Calculated properties

| compound | symmetry | case | theory | result | experimental value |
|---|---|---|---|---|---|
| WMn$_2$Ge | P4/mmm | (001) plane strained biaxially by +0.75% | SCAN | DOS within ~0.2 eV of E$_F$ 0.278 states/eV per atom; ⟨v$_F$⟩ 4.417 10⁵ m/s; strain-induced change in total energy 2.142 meV atom⁻¹; mean in-plane normal stress in the tension-positive convention 3.778 GPa | - |
| GaAl$_3$P$_3$Sb | R3m | - | MACE-MPA-0 (machine-learned potential) | formation energy from the elements -0.42 eV atom⁻¹ | - |
| RbGdS$_2$ | P6$_3$/mmc | - | DFT (r2SCAN) | magnetic moment 1.75 μ_B/atom | - |
| Fe5Si | C2/m | spins ferromagnetic | DFT-PBEsol | mean atomic volume 10.9 Å^3/atom | - |
| Ir$_3$Pt$_2$Al$_5$ | P4/mmm | (001) plane strained biaxially by -2% | DFT-PBEsol | DOS within ~0.2 eV of E$_F$ 0.254 states/eV per atom; strain-induced change in total energy 9.598 meV atom⁻¹; mean in-plane normal stress in the tension-positive convention -5.402 GPa | - |
| Lu$_6$CN$_2$ | C2/m | - | DFT-PBEsol | mean atomic volume 18.6 Å^3/atom | - |
| TiMn2Ga | Fm-3m | - | PBEsol+DMFT | long-time d-shell moment in the paramagnet (maximum over sites) 2.061 μB; maximum short-time (τ = 0) d-shell moment 2.758 μB | - |
| Ni$_3$Co | P6$_3$/mmc | (0001) plane strained biaxially by +1.2% | DFT-PBEsol | magnetic moment 0.91 μ_B/atom | unstrained Ni3Co (alloy, Fm-3m): saturation moment per atom 0.9625 μB (magnetic induction) |
| Li$_3$AgCl$_4$ | R3m | - | DD-r2SCANH | calculated minimum direct energy gap 5.993 eV | - |
| NbMoC2 | P-62m | - | RPA@r2SCAN | formation energy from the elements -0.18 eV atom⁻¹ | - |
| LiBi$_4$Nb$_3$O$_{14}$ | C2/c | [001], [010] shear strain component = +3% | DFT (r2SCAN) | calculated E$_{gap}$ 3.19 eV | unstrained LiBi4Nb3O14 (C2/c): band gap 3.0 eV |
| IrCu$_4$Al$_5$ | P4/mmm | - | hybrid DFT (HSE06) | frequency of the lowest Γ-point optical mode (negative values denote imaginary frequencies) 60.87 1/cm | - |